dinickel boride (Ni₂B) (I4/mcm, tetragonal) / PBE / volume 8.8 A^3/atom [experiment: volume = 8.82 Å³/atom (diffraction)]
Fe₄Co, slab model of the (100) surface, ~11 Å thick ({211} of the parent cubic lattice) / revPBE / density of electronic states g(E) within roughly 0.2 eV on either side of the Fermi level 0.754 states/eV per atom / spin polarisation near the Fermi level -19.63 % / maximum site-projected spin moment 2.726 Bohr magnetons
Ti₂BC (P2₁/m, monoclinic), (100) surface, slab thickness = 8.7 Å / PBEsol / ⟨dNN⟩ 2.000 Å / extent of the slab's atomic coordinates along the surface normal 7.345 Å / minimum interatomic distance 1.768 Å
Ba2IrO4 (I4/mmm) / PBE / density of electronic states g(E) within roughly 0.4 eV on either side of the Fermi level 0.420 states/eV per atom
hexagonal sodium phosphide (P6₃/mmc, hexagonal), (0001) surface, slab thickness = 8.8 Å / PBEsol / CBM depth below vacuum 2.15 eV
Al₄BiAs₂Sb (R3m, rhombohedral), (112̄0) surface, slab thickness = 6.4 Å / PBE / surface energy γ 0.53 J/m²
SiSn (P3m1, trigonal), Mg_{Sn} center (site 4 of 6), 1 in every 18 substituted / PET-OMat-S (machine-learned potential) / ΔE_sub 1.02 eV
TaNbW₂O₈ (Cmm2, orthorhombic), (010) surface, slab thickness = 7.0 Å / PBEsol / workfunction 5.04 eV
InScZnO₄ (R3m, rhombohedral), (112̄0) surface, slab thickness = 8.5 Å / PBEsol / ⟨dNN⟩ 1.986 Å / extent of the slab's atomic coordinates along the surface normal 6.975 Å / minimum interatomic distance 1.881 Å
NiNbO₄ (P2/c, monoclinic) / r²SCAN+rVV10 / formation energy -2.12 eV/atom
delafossite YCuO2 (R-3m), (11-20) surface, 5.3 Å film / PBEsol / ionisation energy 3.50 eV
orthorhombic CaCl2 (Pnnm) / PBE / computed bandgap energy 5.34 eV [experiment: band gap = 10.5 eV (single crystal, XPS and quantum yield)]
fcc palladium, (001) surface, slab thickness = 15.5 Å / PBEsol / surface energy γ 1.91 J/m² [experiment: Pd (fcc, Fm-3m): mean surface energy = 2.1 J/m²]
Li2AgAuO2 (Fmmm) / PBE0 / computed bandgap energy 3.01 eV
HfGeTe₄ (Cmc2₁, orthorhombic), v_{Ge}× center, periodic cell with 36 atoms / r²SCAN+rVV10 (remark: doubtful: the moment doesn't fit the electron count, so bands are partly filled on this k-mesh) / computed energy gap between occupied and unoccupied states 0.000 eV
cesium hexafluorobismuthate (CsBiF₆) (R3̄, rhombohedral), (112̄0) surface, slab thickness = 12.4 Å / PBE / ⟨dNN⟩ 2.175 Å / extent of the slab's atomic coordinates along the surface normal 11.46 Å / minimum interatomic distance 2.029 Å
3C-gallium phosphide / MACE-MPA-0 (machine-learned potential) / volume 20.9 A^3/atom [experiment: volume = 20.24 Å³/atom (diffraction)]
FeCoPd (I4mm, tetragonal) / EAM (force field) / volume 12.6 A^3/atom
alpha-germanium telluride (R3m, rhombohedral), (112̄0) surface, slab thickness = 10.5 Å / HSE06 / ionisation energy 5.15 eV
LaYGa2O6 (I-42m) / PBEsol / mean electronic dielectric constant ε∞ 4.902
Ni₂HfTiO₆ (R3, rhombohedral), Cr_{Ni} center (site 2 of 2), 1 in every 8 substituted / PBE (remark: doubtful) / cell spin magnetic moment 16 Bohr magnetons / maximum site-projected spin moment 2.365 Bohr magnetons
Mg₄ZnO₅ (I4/mmm, tetragonal), (110) surface, slab thickness = 6.3 Å / revPBE+D3(BJ) (remark: doubtful: it includes the strain energy of another functional's geometry) / surface energy γ 1.63 J/m²
InGaTe2 (R-3m), (11-20) surface, 4.2 Å film / RPBE / computed minimum vertical band gap 0.514 eV
Al₄P₃As (R3m, rhombohedral), (112̄0) surface, slab thickness = 3.9 Å / PBE / ⟨dNN⟩ 2.320 Å / extent of the slab's atomic coordinates along the surface normal 2.630 Å / minimum interatomic distance 2.300 Å
bismuth oxytelluride (Bi₂O₂Te) (I4/mmm, tetragonal), (101) surface, slab thickness = 3.8 Å / PBEsol / surface energy γ 0.44 J/m²
gamma-lithium aluminate, (001) surface, slab thickness = 11.0 Å / PBE / CBM depth below vacuum 2.39 eV
B1 sodium chloride, (110) surface, slab thickness = 15.8 Å / HSEsol / computed bandgap energy 5.66 eV [experiment: bulk NaCl (Fm-3m): band gap = 8.75 eV]
NiPt (P6̄m2, hexagonal) / AM05 / density of electronic states g(E) within roughly 0.2 eV on either side of the Fermi level 1.742 states/eV per atom / spin polarisation near the Fermi level -74.78 % / maximum site-projected spin moment 0.797 Bohr magnetons [experiment: Ni0.5Pt0.5 (alloy, Fm-3m): ordered moment = 0.28 μB (for Ni, magnetic diffuse neutron scattering)]
iridium oxide (IrO₂) (P4₂/mnm, tetragonal), Bᵢ× center, Ir-rich case, periodic cell with 24 atoms / r2SCAN (remark: doubtful: it includes the strain energy of another functional's geometry) / ΔEf 0.12 eV
2H-tantalum disulfide, freestanding sheet, 5 ML / PBE+D3(BJ) / cleavage energy 0.55 J/m²
Ti₃CN₂ (P3̄m1, trigonal), (101̄0) surface, slab thickness = 10.5 Å / PBEsol / workfunction 3.89 eV
MgSiN2 (R3m), C substituting for N (4-fold site), 7.14% C / PBEsol / cell spin magnetic moment 0.999 Bohr magnetons / maximum site-projected spin moment 0.312 Bohr magnetons